Computed values

chalcopyrite AgGaS2 (space group I-42d) | PBE0 | atomic volume 21.7 Å^3/atom; vs experiment: volume 21.30 Å³/atom (diffraction)
CsCl-type RuAl | optB86b-vdW | magnetic moment 0.00 μ_B/atom
CuAs2O4 (space group P42/mbc) | HSE06+D3, on the crystal relaxed again in that (remark: relaxed again to a volume 8% smaller than its ground state's) | K_0 41 GPa
Tl2CeP2S7 (space group P21/c) | SCAN | magnetic moment 0.08 μ_B/atom
Ba2V2Te2O11 (space group P21/m) | HSEsol | formation energy per atom -2.26 eV/atom
C15 LaPt2 (space group Fd-3m) | SCAN | formation energy per atom -1.27 eV/atom
Cs2Hg3I8 (space group Cm), structure relaxed with r2SCAN+rVV10 | G0W0@r2SCAN | computed band gap 3.36 eV
KAg2PS4 (space group I-42m) | SCAN | computed E_g (direct) 2.10 eV
galena (PbS) | B3LYP | computed E_g (direct) 1.52 eV; vs experiment: smallest direct gap 0.41 eV (rocksalt, 300 K, direct)
Li2In2GeS6 (space group Cc) | LAK | length of lattice vector a 12.443 Å | length of lattice vector b 7.204 Å | cell parameter along the c axis 12.405 Å | interaxial angle β 110.24 °; vs experiment: a = 12.165, b = 7.084, c = 12.131 Å (single crystal, 296 K, single-crystal diffraction, on the paper's own axes)
BaNd2Ti3O10 (space group P21/m) | PBE+D3 | atomic volume 13.1 Å^3/atom; vs experiment: volume 12.99 Å³/atom (diffraction)
Nb2C (space group Pnma) | r2SCAN0 | length of lattice vector a 10.926 Å | length of lattice vector b 3.066 Å | cell parameter along the c axis 4.958 Å
NaCl-type LiH | r2SCAN meta-GGA | formation energy per atom -0.47 eV/atom; vs experiment: formation enthalpy -90.5 kJ/mol (298.15 K)
NaV2O4 (space group C2/c) | PBE0 | computed band gap 2.18 eV
B1 BaS | r2SCAN+rVV10 | K_0 47 GPa; vs experiment: bulk modulus 55.1 GPa (high-pressure X-ray diffraction)
Cs2SnP2Se6 (space group P21/c), structure relaxed with r2SCAN+rVV10 | CAM-B3LYP | computed band gap 5.41 eV; vs experiment: band gap 2.06 eV (monoclinic)
TbInO3 (space group P63cm) | HSE06 hybrid DFT (remark: 4f levels left out) | computed band gap 3.56 eV
scheelite LiYF4 | r2SCANh | elastic constant C33 174 GPa | elastic constant C44 41.8 GPa | elastic constant C66 24.1 GPa; vs experiment: C33 156 GPa (tetragonal, single crystal, 298 K), C44 40.9 GPa (tetragonal, single crystal, 298 K), C66 17.7 GPa (ultrasonic)
PbBrF (space group P4/nmm) | RPBE, Reuss's bound, as under hydrostatic pressure (remark: it relaxed far from the starting structure) | K_0 2 GPa
α-SrSiO3 (space group C2/c) | r2SCAN0 | length of lattice vector a 12.293 Å | length of lattice vector b 7.124 Å | cell parameter along the c axis 10.845 Å | interaxial angle β 111.60 °; vs experiment: a = 12.305, b = 7.129, c = 10.861 Å (single crystal, single-crystal diffraction, on the paper's own axes)
CoS2 (space group Pa-3) | rev-vdW-DF2 | atomic volume 13.7 Å^3/atom; vs experiment: volume 14.16 Å³/atom (295 K, diffraction)
Tl3AsSe3 (space group R3m) | revPBE (remark: it relaxed far from the starting structure) | elastic constant C33 2.1 GPa | elastic constant C44 0.6 GPa | elastic constant C66 2.2 GPa; vs experiment: C33 37.2 GPa (acoustic velocity), C44 8.15 GPa (acoustic velocity)
Heusler Ni2TiGa (space group Fm-3m) | r2SCAN+D3 | atomic volume 12.2 Å^3/atom; vs experiment: volume 12.71 Å³/atom (diffraction)
ZnSb2O6 (space group P42/mnm) | optB88-vdW | formation energy per atom -1.55 eV/atom
SrBi2O6 (space group P-31m), at the r2SCAN geometry | CAM-B3LYP | computed band gap 5.63 eV; vs experiment: optical gap 2.0 eV (diffuse reflectance)
Ba3Gd2P4S16 (space group Pbcn) | vdW-DF-cx | spin magnetic moment of Gd 6.89 μB
BaGa2Ge2O8 (space group P21/c) | HSE06+D3 | computed band gap 5.39 eV
covellite CuS | revTPSS | magnetic moment 0.00 μ_B/atom
FeB-type LaSi | optB88-vdW | length of lattice vector a 8.480 Å | length of lattice vector b 4.011 Å | cell parameter along the c axis 6.043 Å; vs experiment: a = 8.38, b = 3.99, c = 6.02 Å (diffraction, on the paper's own axes)
brownmillerite Sr2Co2O5 (space group Ima2) | r2SCAN+D3 | atomic volume 13.2 Å^3/atom; vs experiment: volume 13.36 Å³/atom (diffraction)
CsCl-type CsI (space group Pm-3m) | HSE06+D3 | highest Γ-point phonon frequency including LO-TO splitting 93.4 cm⁻¹ | long-wavelength LO phonon frequency ω_LO 93.4 cm⁻¹; vs experiment: zone-centre LO phonon 85 cm⁻¹ (CsCl type, infrared reflectivity oscillator fit)
CdI2-type MgI2 (space group P-3m1) | HSE06+D3 | computed E_g (direct) 4.87 eV